Q: What does PBE give for NaMnO2 (P-1)?
A: The longest O–X distance (X = first-shell neighbor) is 1.926 Å.

In the lab, BiNbO4 (P-1) at ambient pressure shows a volume of 13.55 Å³/atom (diffraction).
Q: What does r²SCAN give for BiNbO₄ (I-4m2) (under 10 GPa)?
A: The volume is 15.1 A^3/atom.

Task: estimate the PET-OMat-S (machine-learned potential) result for Ni₇Si₄ (P-6m2).
Answer: volume 11.5 A^3/atom

In the lab, unstrained ZnTe (F-43m) shows a band gap of 2.39 eV (2 K).
Task: estimate the WC result for ZnTe (P6₄22) (+1.5% biaxial strain parallel to (0001)).
Answer: calculated lowest direct bandgap 0.146 eV